First-principles data

RbLiBaF4 [#63]
functional: DFT (r2SCAN)
mean atoms-in-molecules (AIM) charge on Rb: 0.88 e
mean atoms-in-molecules (AIM) charge on Li: 0.91 e
mean atoms-in-molecules (AIM) charge on Ba: 1.70 e
mean atoms-in-molecules (AIM) charge on F: -0.87 e

Sr2Pt4Si2As [#119]
functional: DFT (r2SCAN)
L*: 75
a* coordinate in CIELAB color space: 2
CIE 1976 b* coordinate: 12
C* (CIELAB color): 12

ScHfIrPt [#216]
functional: DFT (r2SCAN)
Sc 3d partial density of states at the Fermi level per eV per Sc atom: 0.52
Hf 5d partial density of states at the Fermi level per eV per Hf atom: 0.68
Ir 5d partial density of states at the Fermi level per eV per Ir atom: 0.52
Pt 5d partial density of states at the Fermi level per eV per Pt atom: 0.36

4H-niobium diselenide
functional: r2SCAN+rVV10
bare plasma frequency ωpl: 2.85 eV
rms band velocity at the Fermi level: 3.34 ×10⁵ m/s
product of resistivity and mean free path: 23.6 ×10⁻¹⁶ Ω m²
minimum plasma frequency: 1.10 eV
max. plasma freq.: 3.40 eV
figure of merit ρλ along the optimal transport axis: 16.6 ×10⁻¹⁶ Ω m²
measured: NbSe2 (P63/mmc): plasma energy = 2.71 eV (in the basal plane, conductivity sum rule to 8)

Y6RhTe5 [#12]
functional: r2SCAN+rVV10
DOS(EF): 0.47 per eV per atom

K4CuAgAs2 [#12]
functional: r2SCAN+rVV10
mean atoms-in-molecules (AIM) charge on K: 0.74 e
mean atoms-in-molecules (AIM) charge on Cu: -0.13 e
mean atoms-in-molecules (AIM) charge on Ag: -0.28 e
mean atoms-in-molecules (AIM) charge on As: -1.27 e

Ca6NpO8 [#225]
functional: r2SCAN+U
depth of the other spin channel's band edge below the valence band maximum: 1.94 eV
fully spin-polarised energy range at the bottom of the conduction band: 0.12 eV

Er2Co(SO4)2(TeO3)2 [#2]
functional: r2SCAN+U
mean Bader basin volume V_Bader of Er: 12.4 Å^3
mean Bader basin volume V_Bader of Co: 8.8 Å^3
mean Bader basin volume V_Bader of Te: 19.0 Å^3
mean Bader basin volume V_Bader of S: 3.5 Å^3
mean Bader basin volume V_Bader of O: 14.4 Å^3

Cd3Mn2Te5 [#119]
functional: r2SCAN+rVV10
n-type DOS effective mass: 0.25 m₀
effective conduction band density of states (300 K): 3.2e+18 cm⁻³
energy offset of the next same-spin conduction band: 0.20 eV
hole effective mass mh*: 1.3 m₀
hole DOS mass mdh: 2.8 m₀
VB effective density of states at 300 K: 1.2e+20 cm⁻³

V3IrN [Cmcm]
functional: DFT (r2SCAN)
dNN(V–N): 1.96 angstrom
dNN(V–Ir): 2.58 angstrom

CaYZnIn [#216]
functional: DFT (r2SCAN)
n(In 5p) per atom summed over filled states: 3.1
occupied In 5p band center relative to the Fermi level: -1.74 eV

La2ScSb3 [#12]
functional: r2SCAN+rVV10
DOS(EF): 0.12 per eV per atom

Bi4GeTe6S [P-3m1]
functional: r2SCAN+rVV10
elastic tensor component C11: 79.0 GPa
elastic tensor component C12: 19.5 GPa
elastic tensor component C13: 19.3 GPa
elastic tensor component C33: 36.2 GPa
elastic tensor component C44: 19.7 GPa
elastic tensor component C14: 9.9 GPa

NiPO4 [Cmcm]
functional: hybrid DFT (HSE06)
magnitude of the largest Ni magnetic moment within atomic spheres: 1.99 Bohr magnetons
magnitude of the largest O magnetic moment within atomic spheres: 0.27 Bohr magnetons

CaMgRhIn3 [#51]
functional: DFT (r2SCAN)
width of the hyperbolic region: 0.00 eV
average interband contribution to Im(ε) in the 800–2500 nm range: 25

Sr2PdIn3 [P63/mmc]
functional: DFT (r2SCAN)
elastic tensor component C11: 84.1 GPa
elastic tensor component C12: 30.7 GPa
elastic tensor component C13: 31.1 GPa
elastic tensor component C33: 103 GPa
elastic tensor component C44: 29.8 GPa